Calculated properties

Crystal  Space group  Case  Functional  Result  experimental value
chalcopyrite CdSiAs2  I-42d  -  Meep, on r2SCAN+rVV10 with the gap of HSE06  wire-grid PER at 365 nm 35.6 dB; optical transmission through the wire-grid polarizer (WGP) at 365 nm 61 %  -
CrFeAl$_4$  #65  -  revTPSS  mass density 4.53 g/cc; DOS(E$_F$) 0.57 per eV per atom  -
CdIn  #123  -  r2SCAN+rVV10  average volume per atom 23.3 Å^3/atom  -
Na$_7$Ca$_2$Pd (1 0 2)  #123  -  r²SCAN  surface energy per unit area 0.35 J/m²  -
Cd3Zn2TeSe4  Imm2  -  r2SCAN+rVV10  net spin moment 0.00 μB/atom  -
YZnGa  #186  -  revTPSS  net spin moment 0.00 μB/atom  -
Sc$_2$NbN$_3$  #139  double counting: following, bands: r2scan, kelvin: 600, wavelength: 633  r2SCAN+DMFT at 600 K with no U on the anions  paramagnetic gap from the DMFT optics calculation 0.0 eV; DMFT reflectance at 633 nm 65 %; optical absorption coefficient α at λ = 633 nm (DMFT) 41.9 per μm; DMFT optical conductivity integrated up to 0.5 eV, normalized to the band-structure value 95 %; DMFT solar absorptance of a flat metal surface 39 %; DMFT luminous transmittance of a 10 nm thick film 69 %  -
monoclinic wolframite scandium niobate  -  -  HSE06  calculated E$_g$^dir 5.22 eV; mass density 4.83 g/cc; energy relative to competing phases -51 meV per atom  band gap = 4.8 eV (monoclinic wolframite-type, powder, UV-vis diffuse reflectance)